First-principles data

formula, symmetry, system, functional, calculated bandgap [eV], experiment
AgAsSe₂, R-3m, geometry optimized with r2SCAN, B3LYP, 0.71, "AgAsSe2 (rocksalt (B1), Fm-3m): band gap 0.9 eV"
spinel Cr₂CdS₄, Fd-3m, -, HSE06 hybrid DFT, 1.97, "optical gap 1.6 eV (spinel, 298 K)"
Nb₂Bi₂SrO₉, Cmc2₁, geometry optimized with r2SCAN, HSE06 hybrid DFT, 3.64, "band gap 3.43 eV (powder, UV-visible absorption edge)"
NaGe3P3, Pmc21, on the r2SCAN structure, G0W0 from PBE, 1.89, "optical gap 2.06 eV (at an unstated temperature, by diffuse reflectance)"
Lu₇CsS₁₁, Cmce, r2SCAN+rVV10 optimized structure, r2SCAN0, 3.72, -
gray tin (Sn), -, -, r2SCAN+rVV10, 0.00, "band gap 0.0 eV (α (gray tin), zero-gap)"
In₂BP₃O₁₂, P6₃/m, -, r2SCANh, 5.89, -
CsGeB₃O₇, Pna2₁, geometry optimized with r2SCAN, DD-r2SCANH with spin-orbit coupling, 9.24, band gap 5.76 eV
CdGdCsSe₃, Cmcm, -, optB86b-vdW, 1.39, "band gap 2.6 eV (single crystal, (010) face)"
BeTe, F-43m, -, r2SCAN meta-GGA, 2.37, band gap 2.8 eV
monoclinic WO₃, P2₁/c, -, r2SCANh, 2.82, band gap 2.6 eV (bulk)
PbCsI₂Br, Pnma, r2SCAN+rVV10 optimized structure, TASK, 2.93, -
Pb₄B₂O₁₀S, P2₁/c, geometry optimized with r2SCAN, r2SCAN0, 5.20, band gap 4.03 eV (monoclinic)
Cu₂BaGeS₄, P3₁21, geometry optimized with r2SCAN, PBE0, 3.06, band gap 2.49 eV (UV-vis diffuse reflectance)
forsterite (Mg₂SiO₄), -, geometry optimized with r2SCAN, B3LYP, 7.13, "band gap 8.7 eV (forsterite, 300 K, normal-incidence specular reflectance)"
α-CuN₃, -, geometry optimized with r2SCAN, r2SCAN0, 3.20, band gap 4.17 eV